Simulation summary

Within MACE-MPA-0 (machine-learned potential), Ag3Au3Sn2 in P-6m2 is found to have an elastic constant C44 of 14.67 GPa.
MgCd2ZnTe4 in P3m1 was studied in SevenNet-l3i5 (machine-learned potential), where its elastic constant C44 equals 11.17 GPa, its Poisson's ratio (Hill average) equals 0.342, its longitudinal speed of sound in a polycrystal equals 3.232 km/s, its transverse speed of sound in a polycrystal equals 1.583 km/s and its elastic Debye temperature equals 162.9 K.
Within PET-OMat-S (machine-learned potential), WGeSi in I4mm is found to have an elastic constant C44 of 142.5 GPa, a Poisson's ratio (Hill average) of 0.205, a longitudinal speed of sound in a polycrystal of 5.878 km/s, a transverse speed of sound in a polycrystal of 3.580 km/s and an elastic Debye temperature of 482.6 K.
Pt2Zn3 in P63/mmc was studied in PET-OMat-S (machine-learned potential), where its elastic constant C44 equals 32.59 GPa, its Poisson's ratio (Hill average) equals 0.418, its longitudinal speed of sound in a polycrystal equals 3.441 km/s, its transverse speed of sound in a polycrystal equals 1.290 km/s and its elastic Debye temperature equals 167.3 K.
ScYGaN3 in P3m1 was studied in PET-OMAD-S (machine-learned potential), where its elastic constant C44 equals 71.58 GPa, its Poisson's ratio (Hill average) equals 0.330, its longitudinal speed of sound in a polycrystal equals 6.933 km/s, its transverse speed of sound in a polycrystal equals 3.495 km/s and its elastic Debye temperature equals 515.8 K.
TiMoRu2 in P4/mmm was studied in MACE-MPA-0 (machine-learned potential), where its elastic constant C44 equals 107.8 GPa, its Poisson's ratio (Hill average) equals 0.322, its longitudinal speed of sound in a polycrystal equals 6.365 km/s, its transverse speed of sound in a polycrystal equals 3.259 km/s and its elastic Debye temperature equals 445.5 K.
Li2ScVRh4 in R-3m was studied in PET-OMat-S (machine-learned potential), where its elastic constant C44 equals 51.07 GPa.
iridium (Ir) was studied in DFT (LDA), where its elastic constant C44 equals 288.6 GPa, its Poisson's ratio (Hill average) equals 0.247, its longitudinal speed of sound in a polycrystal equals 5.676 km/s, its transverse speed of sound in a polycrystal equals 3.290 km/s and its elastic Debye temperature equals 451.3 K. In experiments on it, the C44 is 256 GPa (fcc, 298 K), the Poisson's ratio is 0.26 (fcc, 298 K, annealed), the longitudinal speed of sound is 5.32 km/s (polycrystal), the transverse speed of sound is 3.29 km/s (polycrystal) and the Debye temperature is 420 K (calorimetric, limit T to 0 K).
Y4CdAs4S in R3m was studied in PET-OMat-S (machine-learned potential), where its elastic constant C44 equals 4.32 GPa.
Within PET-OMAD-S (machine-learned potential), Ca2Sb in I4/mmm (with the lattice vectors of La2Sb) is found to have an elastic constant C44 of 21.19 GPa, a Poisson's ratio (Hill average) of 0.162, a longitudinal speed of sound in a polycrystal of 4.147 km/s, a transverse speed of sound in a polycrystal of 2.635 km/s and an elastic Debye temperature of 272.5 K.
hexagonal diamond Si in P63/mmc was studied in MACE-MPA-0 (machine-learned potential), where its elastic constant C44 equals 43.51 GPa, its Poisson's ratio (Hill average) equals 0.245, its Vickers hardness (empirical estimate) equals 8.019 GPa, its longitudinal speed of sound in a polycrystal equals 8.327 km/s, its transverse speed of sound in a polycrystal equals 4.839 km/s and its elastic Debye temperature equals 583.5 K. Measurements on Si (Fd-3m) find a Poisson's ratio of 0.23 (substrate, approximate), a microindentation hardness of 1150 kgf/mm², or 11.28 GPa and a longitudinal speed of sound of 8.43 km/s (approximate). Measurements on Si (diamond type, Fd-3m) find a Debye temperature of 625 K. Measurements on Si (diamond, Fd-3m) find a transverse speed of sound of 5845 m/s (298 K).
Within SevenNet-l3i5 (machine-learned potential), scandium aluminate (ScAlO3) in R3 is found to have an elastic constant C44 of 63.99 GPa, a Poisson's ratio (Hill average) of 0.265, a longitudinal speed of sound in a polycrystal of 8.637 km/s, a transverse speed of sound in a polycrystal of 4.882 km/s and an elastic Debye temperature of 735.0 K. Measurements on ScAlO3 (perovskite, Pnma) find a longitudinal speed of sound of 10.08 km/s (isotropic aggregate) and a transverse speed of sound of 5.72 km/s (isotropic aggregate).